monoclinic lithium cuprate in No. 12 by r²SCAN => net magnetic moment 0.0 μB per atom [measured: Li2CuO2 (Immm): saturation moment per atom = 0.198 μB (single crystal, in a saturating field, 1.45 K, pulsed-field magnetization to 60 T)]